rock-salt NTi, +3% (110) biaxial strain by DFT (PBE) => volume 10 Å³/atom; vs observed: unstrained NTi (Fm-3m): volume 9.51 Å³/atom (diffraction)
ordered Ga0.25Al0.75N (Cm, No. 8) by DFT (PBEsol) => mean electron effective mass 0.27 m_e
ordered W0.5Mo0.5Se1.5Te0.5 (P3m1, No. 156), -3.6% (0001) biaxial strain by HSE06@PBE => calculated smallest direct gap 1.635 eV
W3Ag (P2/m), -2% uniaxial strain along [010] by DFT (PBEsol) => density of states within about 0.2 eV of the Fermi level 0.637 states/eV per atom
ordered SrZr0.5Ti0.5O3 (Fm-3m, No. 225) by DFT (PBE) => density 5.108 g/cm³, mean distance to the nearest neighbour 2.161 Å, lattice constant a 8.111 Å, mean distance from the Sr site to its 4 nearest neighbours 2.868 Å
Ag2Ni (I4/mmm, No. 139) by DFT (PBEsol) => lowest optical phonon at the zone centre (negative if imaginary) 109.9 cm⁻¹
GaAlAsSb (P3m1), +0.8% uniaxial strain along [0001] by DFT (PBE) => lattice constant a 4.205 Å, lattice constant c 7.006 Å, density 4.541 g/cm³, mean distance to the nearest neighbour 2.551 Å, shortest distance from Sb to its first shell of neighbours 2.629 Å, longest distance from Sb to its first shell of neighbours 2.717 Å
In4Ga4P5As3 (Cm), -0.8% uniaxial strain along [010] by DFT (PBE) => longest distance from As to its first shell of neighbours 2.633 Å, mean transverse strain 0.191 %
WMoS3Te (P3m1) by DFT (LDA) => calculated band gap 0.5 eV
C (Fd-3m, No. 227), +1% (111) biaxial strain by non-SCC DFTB (tight binding) (remark: without LO-TO splitting) => highest zone-center phonon frequency 1353 cm-1; vs observed: unstrained C (diamond, Fd-3m): highest zone-centre phonon 1332 cm⁻¹ (single crystal, Raman)
GeSSe (P3m1) by PET-OMat-S+D3(BJ) (machine-learned potential) => elastic constant C44 8.15 GPa
Al2Ni (P-3m1, No. 164) by DFT (PBE) => density of states within about 0.2 eV of the Fermi level 0.405 states/eV per atom